Calculated properties

an independent-particle absorption spectrum (r2SCAN, shifted to HSE06's gap) predicts that Cd3Ru2O9 in #2 has a computed absorption onset relative to the band gap of 0.02 eV, a birefringence (λ = 589 nm) of 1.524 and a refractive index at 589 nm of 2.23.
rev-vdW-DF2 gives Cs2CuO2 in #139 (remark: the magnetic order is undecided) a highest magnetic moment on any atom of 0.35 Bohr magnetons, a saturation magnetization of 0.09 T, a modulus of the electron spin polarization P(E_F) of 100 % and an energetic preference for ferromagnetism over the lowest-lying alternative ordering of 0.0 meV per magnetic atom.
When PbBiO2I (alloy, I4/mmm) is measured, the band gap is 2.39 eV (optical absorption edge). HSE06+D3 predicts that lead bismuth oxyiodide in #107 has a computed VBM–CBM gap of 2.54 eV.
HSE06 with spin-orbit coupling where it matters, at 300 K predicts that Zn3Al2Te6 in #146 has a HSE06 density-of-states hole mass m_dh of 1.05 m_0 and a conduction-band DOS effective mass from HSE06 of 0.45 m_0.
optB86b-vdW gives Tl2Zr(BO3)2 in R-3m a computed VBM–CBM gap of 3.47 eV.
r²SCAN gives the (100) Mn4FeGa5 surface in #123 a surface energy per unit area of 1.55 J m-2.
r²SCAN gives Hf6FeGa2 in #189 a ρ_calc of 12.24 g/cm^3, an energy above the lowest-energy combination of other phases of 31 meV/atom, a cohesive energy per atom of 5.76 eV per atom and an electronic density of states at the Fermi level N(E_F) of 0.99 per eV per atom.
Experimentally, LaGe (Pnma) has a band gap of 0 eV (a metal, no gap). PBEsol predicts that lanthanum monogermanide in #62 has a computed VBM–CBM gap of 0.00 eV.
Boltzmann equation in r2SCAN+rVV10 predicts that chalcopyrite MgSnAs2 in I-42d has a fractional contribution of intermode tunnelling to κ_ph at T = 300 K from the phonon Boltzmann equation in r2SCAN of 0.94 %, a r2SCAN Boltzmann-transport lattice thermal conductivity anisotropy (highest/lowest direction) at 300 K of 1.04, a smallest eigenvalue of the κ_L tensor at 300 K (r2SCAN-BTE) of 12.88 W m⁻¹ K⁻¹, a mean relative phonon linewidth at 300 K (BTE, r2SCAN) of 0.76 %, an average lattice thermal conductivity at 300 K from the Boltzmann transport equation with r2SCAN of 13.06 W m⁻¹ K⁻¹ and an orientationally averaged lattice contribution to the thermal conductivity for a crystallite size of 20 nm at 300 K (vdW-corrected r2SCAN) of 2.4 W m⁻¹ K⁻¹.
r²SCAN gives La2Al4O9 in #55 a volume per atom of 12.1 Å3/atom.
r²SCAN predicts that Li2Cd5O5 in #12 has a ΔE_f of -1.29 eV per atom.
phonons alone in r2SCAN, at 300 K predicts that NbMoGaC in #186 (spin-orbit: if heavy) has an electron-phonon resistivity ρ_e-ph at T = 300 K of 36.50 μΩ-cm and an electron MFP at 300 K (r²SCAN, incl. SOC correction if any) of 3.7 nm.
HSE06 predicts that orthorhombic scandium molybdate has a volume per atom of 18.4 Å3/atom.
r2SCAN, from the optical spectrum predicts that Co2FeGa in #225 has a Drude plasma energy ħω_p of 5.98 eV.
r²SCAN gives AgCuCdSnSe4 in #82 a volume per atom of 26.2 Å3/atom.
r²SCAN gives LaRhCd3 in #11 a shear modulus G of 23 GPa and an E-modulus of 61 GPa.
Boltzmann equation in r2SCAN+rVV10, with Se's mass set to 32.1 predicts that MgCd4Se5 in #82 (temperature: 300, mass of: Se, mass: 32.1) has a share of κ_lat due to interband phonon tunnelling at 300 K (r2SCAN, Boltzmann equation, mass substitution on one element) of 1.73 %, a relative weight of four-phonon processes in the scattering of heat-conducting phonons at 300 K after changing the mass of one atomic species (r2SCAN Boltzmann transport) of 27.9 %, a mean free path above which phonons carry half of the heat at 300 K (Boltzmann transport equation, r²SCAN, altered mass for one element) of 227.6 nm, a κ_ph,a (300 K, r2SCAN BTE, modified mass for one atomic species) of 5.56 W m⁻¹ K⁻¹, a κ_l,b (300 K, BTE, r2SCAN, mass substitution on one element) of 5.56 W m⁻¹ K⁻¹ and a r²SCAN Boltzmann transport lattice thermal conductivity κ_lat along c at 300 K with an artificial mass for one element of 4.47 W m⁻¹ K⁻¹.
r2SCAN+rVV10 gives the (111) B2 ScAu surface a surface energy per unit area of 1.56 J m-2.
r²SCAN gives the (21-30) surface of Zr2GaN in P63/mmc a surface energy per unit area of 1.79 J m-2.
HSE06 gives La3AlO6 in #36 a net magnetic moment μ of 0.00 μB per atom.
r²SCAN predicts that KScSi2O6 in C2/c has a computed VBM–CBM gap of 5.46 eV.
r²SCAN predicts that wolframite-type indium tantalate (gap: HSE06, wavelength: 589, thickness: 500) has a computed Kane energy at the minimum direct band gap of 0.18 eV.
G0W0@r2SCAN gives Li2Pd2Ge in #166 a τ_e at 2 eV (G₀W₀) of 6.9 fs, a G0W0 electron inelastic mean free path at 2 eV of 7.1 nm, a G0W0 electron inelastic mean free path at 5 eV of 1.4 nm, a G0W0 quasiparticle lifetime of holes 2 eV below the Fermi level of 9.0 fs and a G0W0 hole inelastic mean free path at 2 eV of 2.2 nm.
r²SCAN predicts that CaAgAs in #189 has a ρ_calc of 5.79 g/cm^3, an energy above the lowest-energy combination of other phases of -43 meV/atom, a cohesive energy per atom of 3.51 eV per atom and an electronic density of states at the Fermi level N(E_F) of 0.00 per eV per atom.
r²SCAN gives the (103) YCuSb2 surface in #129 a surface energy per unit area of 0.73 J m-2.
r²SCAN gives TiTcB2 in #62 a net magnetic moment μ of 0.00 μB per atom.
Boltzmann equation in r2SCAN predicts that YCr(BO3)2 in R-3 (remark: without scattering by spins) has a r2SCAN Boltzmann-transport lattice thermal conductivity anisotropy (highest/lowest direction) at 300 K of 1.22, a smallest eigenvalue of the κ_L tensor at 300 K (r2SCAN-BTE) of 10.79 W m⁻¹ K⁻¹ and a κ_l,avg at T = 300 K (r²SCAN) of 12.36 W m⁻¹ K⁻¹.
r2SCAN+rVV10 predicts that the (01-12) Pb3CdSe4 surface in #166 has a surface energy per unit area of 0.54 J m-2.
HSE06 gives Cu2MgSnTe4 in I-42m a computed smallest direct band-gap energy E_g,dir of 0.93 eV and a computed band gap in the presence of spin-orbit coupling of 0.71 eV.
r²SCAN gives Ba3(BO3)P in #194 a computed VBM–CBM gap of 1.76 eV.
HSE06 predicts that SrThBr6 in Pmma has a computed VBM–CBM gap of 3.81 eV.
r2SCAN+rVV10 gives the (010) Ba3Si4P6 surface in #11 a surface energy per unit area of 0.93 J m-2.